{"compound": "CoZnO2", "space_group": "Cm", "system": "(001) plane strained biaxially by -3%", "method": "MACE-MPA-0 (machine-learned potential)", "average volume per atom [Å3/atom]": 12.1}
{"compound": "BaSiN2", "space_group": "Cmce", "system": "+2% [010] uniaxial strain", "method": "DFT-PBE", "average volume per atom [Å3/atom]": 15.9, "experimental value": "unstrained BaSiN2 (Cmce): volume = 15.09 Å³/atom (150 K, diffraction)"}
{"compound": "alpha-molybdenum disilicide", "method": "DFT (LDA)", "average volume per atom [Å3/atom]": 13.1, "experimental value": "volume = 13.42 Å³/atom (diffraction)"}
{"compound": "FeCoPt", "space_group": "C2/m", "method": "MACE-MPA-0 (machine-learned potential)", "average volume per atom [Å3/atom]": 13.2}
{"compound": "NbTi3O8", "space_group": "Immm", "method": "GFN1-xTB (tight binding)", "average volume per atom [Å3/atom]": 9.4}
{"compound": "TiPtSi", "space_group": "Pnma", "system": "-2.4% biaxial strain in the (100) plane", "method": "DFT-PBE", "average volume per atom [Å3/atom]": 14.6}
{"compound": "MnFe2Co", "space_group": "P2/m", "system": "+2% biaxial strain in the (001) plane", "method": "DFT-PBE", "average volume per atom [Å3/atom]": 11.7}
{"compound": "TiSi3O8", "space_group": "R-3m", "system": "R-3m-ordered, unlike-pair fraction 38%", "method": "rigid-ion Morse (force field)", "average volume per atom [Å3/atom]": 18.5}
{"compound": "HfCoGe2Si2", "space_group": "R3m", "system": "(11-20) plane strained biaxially by -3%", "method": "DFT-PBE", "average volume per atom [Å3/atom]": 15.9}
{"compound": "Co6TiSiGe5", "space_group": "P6mm", "system": "+1.5% [0001] uniaxial strain", "method": "MACE-MPA-0 (machine-learned potential)", "average volume per atom [Å3/atom]": 13.0}
{"compound": "HfCo3B2", "space_group": "P6/mmm", "method": "DFT-PBE", "average volume per atom [Å3/atom]": 10.2, "experimental value": "volume = 10.27 Å³/atom (diffraction)"}
{"compound": "SnW2SiO8", "space_group": "Imm2", "method": "DFT-PBEsol", "average volume per atom [Å3/atom]": 10.6}